Calculated properties

Compound  Symmetry  System  Functional  Result  experiment
AsSe2  C2/m  ultrathin sheet, 5 monolayers  r²SCAN+D3(BJ)  electron affinity (EA) 4.37 eV  -
CsLiTeBr4Cl2  C2  -  AM05  ΔE_f -1.09 eV/atom  -
Nb4AlSnC2  P-6m2  -  r²SCAN  length of lattice vector a 3.177 Å; lattice parameter c 13.92 Å  -
IrB3  P63/mmc  -  r²SCAN+D3(BJ)  electronic density of states near the Fermi level (within about 0.4 eV) 0.383 states/eV per atom  -
Hf5Si3  P63/mcm  Au replacing Hf (8-fold site), 1/20 substitution  r²SCAN  length of lattice vector a 7.849 Å; lattice parameter c 5.479 Å; avg. dopant–NN distance (8 neighbors) 2.799 Å; relative change in volume per atom -0.345 %  -
Y3RhNi(010)  P21/m  3.9 Å thick  PBEsol  electronic density of states near the Fermi level (within about 0.2 eV) 0.686 states/eV per atom  -
PbClI  P3m1  sheet, 2 layers  HSE12  theoretical E_gap 3.87 eV  -
WB2(11-20)  R-3m  4.5 Å thick  r²SCAN+SOC  theoretical E_gap 0.00 eV  bulk WB2 (P63/mmc): band gap = 0 eV (metallic, no gap)
Y2AuSi2(100)  P4/mbm  6.8 Å thick  PET-OMAD-S (machine-learned potential)  surface energy 1.33 J/m2  -
Zn2Cl3Br  Pmm2  -  HISS  theoretical largest energy gap near the Fermi level 5.030 eV; theoretical energy gap between occupied and unoccupied states 5.030 eV  -
FeCoPtNi(11-20)  R3m  7.8 Å thick  PBEsol  electronic density of states near the Fermi level (within about 0.2 eV) 1.224 states/eV per atom; spin polarization near the Fermi level -67.23 %; largest atomic spin magnetic moment 2.994 μ_B  -
CsCdAs  P4/nmm  -  PBEsol  bulk modulus B 22 GPa  -